First-principles data

## barium manganese tetrafluoride in Cmc2_1, orthorhombic
PBE+U results
compression modulus: 52 GPa

## Ni3Sn4 in C2/m, monoclinic
OFR2 results
compression modulus: 116 GPa

## calcite-type zinc(II) carbonate
r2SCAN, Reuss's bound at 300 K results
compression modulus: 122 GPa
expt.: bulk modulus = 124 GPa

## Os in P63/mmc
B3LYP results
compression modulus: 401 GPa
expt.: bulk modulus = 380 GPa (hcp, 298 K, annealed)

## B1 caesium hydride
vdW-DF3-opt2 results
compression modulus: 10 GPa
expt.: bulk modulus = 8 GPa (powder, high-pressure X-ray diffraction)

## Mn3O4 in I41/amd
vdW-DF-cx results
compression modulus: 132 GPa
expt.: bulk modulus = 137.4 GPa

## mullite-type Bi2Ga4O9
RPBE results
compression modulus: 78 GPa
expt.: bulk modulus = 102 GPa (synchrotron powder XRD in diamond anvil cell)

## rock-salt sodium bromide in Fm-3m, cubic
vdW-DF2 results
compression modulus: 21 GPa
expt.: bulk modulus = 19.6 GPa (adiabatic)

## europium in Im-3m, cubic
RPBE results
compression modulus: 12 GPa
expt.: Eu (bcc, Im-3m): bulk modulus = 8.3 GPa (300 K)

## gupeiite (triiron silicide)
revPBE results
compression modulus: 209 GPa

## monoclinic sodium nickel dioxide
PBE0, Reuss's bound, as under hydrostatic pressure results
compression modulus: 123 GPa
expt.: bulk modulus = 119.6 GPa (monoclinic Jahn-Teller distorted layered, 290 K, high-pressure neutron powder diffraction)

## skutterudite PrRu4P12
optB88-vdW results
compression modulus: 157 GPa
expt.: bulk modulus = 207 GPa (give or take 12, at room temperature, by x-ray diffraction under pressure, on a powder)

## C15 CaAl2
HSE06+D3 results
compression modulus: 65 GPa
expt.: bulk modulus = 47 GPa

## α-elemental terbium
vdW-DF3-opt2 results
compression modulus: 42 GPa
expt.: bulk modulus = 39.9 GPa (298 K, isothermal)

## rhodochrosite (MnCO3) in R-3c
BLYP, Reuss's bound, as under hydrostatic pressure results
compression modulus: 86 GPa
expt.: bulk modulus = 107 GPa (calcite structure, powder, 300 K, high-pressure energy-dispersive XRD)

## perovskite KNiF3 in Pm-3m
PBE+D3 results
compression modulus: 79 GPa
expt.: bulk modulus = 85 GPa (from the measured elastic constants of Rousseau et al. 1974)

## cerium monosulfide in Fm-3m, cubic
r2SCAN results
compression modulus: 76 GPa
expt.: bulk modulus = 82 GPa (powder, isothermal, static compression)

## khatyrkite (copper dialuminide)
PBE results
compression modulus: 100 GPa
expt.: bulk modulus = 117 GPa (powder, equation of state fit)

## Nb2CAs MAX phase in P6_3/mmc, hexagonal
r2SCAN+D3 results
compression modulus: 223 GPa
expt.: bulk modulus = 224 GPa (MAX phase)

## sillenite Bi12GeO20
SCAN results
compression modulus: 63 GPa
expt.: bulk modulus = 63.3 GPa

## alpha-strontium
vdW-DF-cx results
compression modulus: 12 GPa
expt.: bulk modulus = 11.6 GPa (fcc)

## cobalt triantimonide in Im-3, cubic
LAK results
compression modulus: 73 GPa
expt.: bulk modulus = 84 GPa (skutterudite)

## paraelectric antimony sulphoiodide
MS2 results
compression modulus: 14 GPa

## cobalt triphosphide skutterudite
OFR2 results
compression modulus: 159 GPa
expt.: bulk modulus = 152 GPa (skutterudite)

## Ca2CuO3 in Immm
AM05, Reuss's bound, as under hydrostatic pressure results
compression modulus: 113 GPa

## aluminium nitride
B3LYP results
compression modulus: 204 GPa
expt.: bulk modulus = 211 GPa

## neodymium hexaboride in Pm-3m, cubic
r2SCAN0 results
compression modulus: 187 GPa
expt.: bulk modulus = 205 GPa (single crystal, 200 K, ultrasonic)

## chromium monoarsenide in Pnma, orthorhombic
HSE06+D3 results
compression modulus: 114 GPa

## C-type scandium sesquioxide
PBE0 results
compression modulus: 184 GPa
expt.: bulk modulus = 189 GPa (powder, equation of state)

## monoclinic lanthanum(III) phosphate
PBEsol, Reuss's bound at 300 K, on the crystal relaxed again in that results
compression modulus: 105 GPa
expt.: bulk modulus = 99 GPa (monazite)

## PbFeO(BO3) in Pnma, orthorhombic
revPBE, Reuss's bound, as under hydrostatic pressure results
compression modulus: 29 GPa

## beta1-trinickel silicide
B3LYP results
compression modulus: 203 GPa